Calculated properties

At the HSE06 level, MgVSn (P4/nmm) (at 4 GPa) shows a calculated energy gap of 0.00 eV. According to HSE06, rhombohedral Li3Ag3Sb2O8 (R3) has a calculated energy gap of 1.42 eV. At the HSE06 level, beta-hafnium molybdate (C2/c) (ε_biax = +1% in the (001) plane) shows a calculated energy gap of 4.42 eV. At the HSE06 level, rhombohedral MgSiS3 (R-3) shows a calculated energy gap of 2.54 eV. According to MS0, orthorhombic Ag2HgGeS2Te2 (Fmm2) has a calculated energy gap of 0.00 eV. At the LC-ωPBE level, triclinic zinc mercury tungsten oxide (Zn3HgW2O8) (P1) (+2.4% axial strain in the [001] direction) shows a calculated energy gap of 6.53 eV. According to HSE06, orthorhombic sodium indium phosphide (Na3InP2) (Ibam) (ε_biax = -1% in the (001) plane) has a calculated energy gap of 1.56 eV. In experiments on unstrained Na3InP2 (P21/c), the band gap is 1.37 eV (powder, UV-Vis reflectance). At the HSE06+D3(BJ) level, In3Ga5Se5S3 (P3m1) (at 2 GPa) shows a calculated energy gap of 1.54 eV.